First-principles data

| Formula | Space group | System | Method | Remark | Result | observed |
|---|---|---|---|---|---|---|
| (010) ordered W0.5Mo0.5Si2 surface | Cmmm, No. 65 | 11.7 Å slab | DFT (PBE) | doubtful: it includes the strain energy of another functional's geometry | surface energy per unit area 2.4 J m-2 | - |
| InSbSe3 | - | two-dimensional structure | MACE-MPA-0 (machine-learned potential) | - | ΔE_f -0.4 eV atom⁻¹ | - |
| BaAg2O2 | I41/amd | neutral Ag vacancy, 30-atom cell, from the pure elements | DFT (PBEsol) | - | E_f 1.1 eV | - |
| (110) HfZrCN surface | P4/mmm, No. 123 | 6.9 Å slab | DFT (PBEsol) | - | average distance from each atom to its closest neighbor 2.227 Å; slab thickness between the outermost nuclei 4.725 Å; shortest interatomic distance 2.151 Å | - |
| AgNO2 | Imm2, No. 44 | - | PBE+D3(BJ) | - | unit-cell edge length a 3.318 Å; lattice parameter b 6.632 Å; unit cell dimension c 5.091 Å; calculated density 4.561 g/cm3; average distance from each atom to its closest neighbor 1.499 Å; mean interlayer distance 3.316 Å | a = 3.528, b = 6.172, c = 5.181 Å (diffraction, on the paper's own axes), density 4453 kg/m³ (298 K) |
| GaAl5AsP5 | Pmm2, No. 25 | - | DFT (PBE) | - | calculated density 2.824 g/cm3; average distance from each atom to its closest neighbor 2.390 Å; unit-cell edge length a 3.920 Å; lattice parameter b 11.77 Å; unit cell dimension c 5.536 Å; average nearest-neighbor distance around As (CN = 4) 2.457 Å | - |
| As2S3 | P21/c | - | PBE+D3(BJ) | - | unit-cell edge length a 4.040 Å; lattice parameter b 9.384 Å; unit cell dimension c 12.24 Å; calculated density 3.721 g/cm3; average distance from each atom to its closest neighbor 2.297 Å; angle between the a and c axes of the conventional cell 108.8 deg | a = 4.22, b = 9.57, c = 11.46 Å (monoclinic layered orpiment, powder XRD, on the paper's own axes), density 3.48 g/cm³ (orpiment, calculated from X-ray cell) |
| L12 PtNi3 | Pm-3m | (111) surface, 6.3 Å film | DFT (r2SCAN) | - | WF 4.8 eV | - |
| (11-20) CuPt-ordered In0.5Al0.5P surface | - | 4.0 Å slab | DFT (PBEsol) | - | surface energy per unit area 0.7 J m-2 | - |
| ZnCd2Hg3S3Te3 | Cm | (010) surface, 19.5 Å film | PET-OMat-S+D3(BJ) (machine-learned potential) | - | surface energy per unit area 0.3 J m-2 | - |
| In2Al3Sb5 | P1 | neutral In-on-Al antisite (site 1 of 3), 30-atom cell | DFT (PBE) | - | average nearest-neighbor outward relaxation at the defect site 0.128 Å; greatest distance moved by any host atom 0.146 Å | - |
| AgBi2S3Br | P21/m | (010) surface, 8.0 Å film | SevenNet-l3i5 (machine-learned potential) | - | surface energy per unit area 0.2 J m-2 | - |